DFT results

In experiments on K2NiP2 (Cmcm), the volume is 24.76 Å³/atom (diffraction). Within r2SCAN, K2NiP2 (Cmcm) is found to have a volume of 24.4 Å³/atom.